Calculated properties

tungsten nitride trichloride (WNCl₃) [No. 2] / HSE06 / computed least direct gap: 2.87 eV
rhombohedral lanthanum gallate / HSE06 / computed least direct gap: 5.63 eV / density: 7.26 g/cm³ / energy above competing phases: 17 meV/atom [experimental value: LaGaO3 (Pnma): band gap 4.4 eV; LaGaO3 (perovskite, Pnma): density 7.208 g/cm³ (from unit-cell volume)]
HgCd2S3 [Cc] / HSE06 / computed least direct gap: 1.49 eV
NaSmTe2 [R-3m] / HSE06 (remark: 4f levels left out) / computed least direct gap: 2.85 eV / computed band gap with spin-orbit coupling: 1.49 eV
Ruddlesden–Popper Sr₃Ti₂O₇ [No. 139] / HSE06 / computed least direct gap: 3.76 eV / computed band gap with spin-orbit coupling: 3.47 eV / density: 5.08 g/cm³ / energy above competing phases: -2 meV/atom [experimental value: band gap 3.2 eV (layered perovskite)]
CsNdHgTe₃ [No. 63] / HSE06 (remark: 4f levels left out) / computed least direct gap: 1.70 eV / computed band gap with spin-orbit coupling: 1.48 eV
Na2ZrSiO5 [P21/c] / HSE06 / computed least direct gap: 5.74 eV / computed band gap with spin-orbit coupling: 5.74 eV
Th₃AsN₃ [No. 160] / HSE06 / computed least direct gap: 1.61 eV / density: 9.96 g/cm³ / energy above competing phases: -1 meV/atom
LaMg₂PN₄ [No. 121] / HSE06 / computed least direct gap: 3.89 eV
Na2Si2O5 [Pna21] / HSE06 / computed least direct gap: 6.39 eV
Rb₂MgH₄ [No. 62] / HSE06 / computed least direct gap: 5.01 eV / computed band gap with spin-orbit coupling: 4.97 eV
α-potassium erbium tungstate / HSE06 (remark: 4f levels left out) / computed least direct gap: 5.15 eV / computed band gap with spin-orbit coupling: 5.08 eV